Calculations on Al3BS6 (P21/c) with r²SCAN yield a TDDFT absorption depth at 30.4 nm of 337.1 nm, a TDDFT absorption depth at 58.4 nm of 22.4 nm, a reflectivity at 30.4 nm (TDDFT) of 0.19 % and a reflectivity at 58.4 nm (TDDFT) of 7.5 %. Calculations on Mg2Pd (P6222) with r²SCAN yield a volume per atom of 17.3 Å3/atom. Calculations on Ni2(SO4)3 (R-3) with r²SCAN+U yield a computed energy band gap of 0.45 eV. With r²SCAN+rVV10, we obtain for Sr2ErNbO6 (P21/c) a ρ of 6.39 g/cm3 and an energy above the convex hull of competing phases of -44 meV per atom. With r²SCAN+D4, we obtain for 2H-MoS2(0001) surface (P63/mmc) an IP of 5.69 eV. As measured, MoS2 (2H monolayer, P63/mmc) has an ionisation energy of 6.02 eV (monolayer, UPS). With r²SCAN, we obtain for the (10-1) surface of NiIr3Ge4 (Pm) (no spin) a surface energy σ of 1.70 J/m². With r²SCAN, we obtain for YAg3In2 (P-3m1) an ω_p,mid/ω_p,max (principal values) of 0.83, a solar absorptance of a flat surface of 33 %, a T_vis (daylight, 10 nm thick film) of 32 %, a Q_LSP (−ε′/ε″) at 633 nm of 0.53, a reflectance at 633 nm of 63 % and a reflectivity difference ΔR between polarisations at λ = 633 nm of 22 points. Calculations on MoAlB4 (P6/mmm) with r²SCAN yield a volume per atom of 8.6 Å3/atom.